Computed values

1. ZrSe2 in Pca21: HSE06@PBE computed energy band gap 1.36 eV [observed: ZrSe2 (P-3m1): band gap = 1.2 eV]
2. tetragonal LaBiAl2O6 in I-42m, under 1.5 GPa: HSE06+D3(BJ) computed energy band gap 3.73 eV
3. MnPtPdNi in Pmmm, +5.4% shear strain between [001] and [100]: PW91 computed energy band gap 0.00 eV
4. hexagonal Na3Cl2Br in P-6m2, -1.5% (0001) biaxial strain: PW91 computed energy band gap 3.95 eV
5. rhombohedral Cd3SSe2 in R3, +1% (0001) biaxial strain: HSE06@PBE computed energy band gap 1.52 eV
6. K4CrPtF12 in R-3m, +1% biaxial strain in the (0001) plane: HSEsol computed energy band gap 0.00 eV
7. CsCl-type LuAu, +2% (001) biaxial strain: LDA computed energy band gap 0.00 eV [observed: unstrained LuAu (CsCl type, Pm-3m): band gap = 0 eV (a metal, no gap)]
8. monoclinic HfTaO4 in P2_1/c: PBEsol computed energy band gap 0.00 eV
9. HfSSe, nanosheet: HSE06 computed energy band gap 1.57 eV
10. BN, sheet, -1.2% uniaxial strain along a shortest lattice vector: non-SCC DFTB+LJ (tight binding) computed energy band gap 3.94 eV
11. trigonal Zn2Al2S5 in P-3m1: LDA computed energy band gap 0.22 eV
12. trigonal ordered TiS1.5Se0.5 in P-3m1, lattice fixed to that of Hf2S3Se: PBE+D3(BJ) (remark: doubtful: the gap is so narrow that the bands may be crossed or inverted) computed energy band gap 0.06 eV
13. LaMoGe3 in P63/mmc: SCAN computed energy band gap 0.00 eV
14. tetragonal Mg2HfZrO6 in P4/mmm: HSE06@PBE computed energy band gap 2.19 eV
15. monoclinic BaSr2Sn3O6 in C2, lattice fixed to that of BaSr2Co3O6: LDA (remark: doubtful: the gap is so narrow that the bands may be crossed or inverted) computed energy band gap 0.02 eV
16. In3GaP4 in P-43m: PBE0@PBE computed energy band gap 2.31 eV [observed: In0.75Ga0.25P (P63mc): band gap = 1.6 eV (nanostructure, 10 K, photoluminescence assigned to band-to-band emission)]
17. 4H-zinc sulfide in P6_3mc: HSE06 computed energy band gap 3.19 eV [observed: band gap = 3.85 eV (4H)]
18. ordered MoSe0.5S1.5, nanosheet, uniaxial strain ε_xx = +1.6%, x ∥ shortest lattice vector: PBE computed energy band gap 1.66 eV
19. trigonal MnAs2O6 in P-31m: PBEsol computed energy band gap 0.20 eV
20. hexagonal platinum dioxide in P6_3mc, -3% axial strain along [1-100] at fixed cross-section: PBE+D3(BJ) computed energy band gap 1.40 eV [observed: PtO2 (P-3m1): band gap = 1.3 eV (film, optical)]
21. tetragonal beryllium selenate in I-4: PBEsol computed energy band gap 4.12 eV
22. orthorhombic AuHgSn8 in C222: PBEsol computed energy band gap 0.00 eV
23. orthorhombic zirconium diarsenide in Pnma, lattice fixed to that of ZrP2: PBEsol computed energy band gap 0.00 eV
24. rhombohedral ordered Sn0.1Si0.4Ge0.5 in R3m, (0001) plane strained biaxially by +2%, remaining dimensions unchanged: PBEsol computed energy band gap 0.00 eV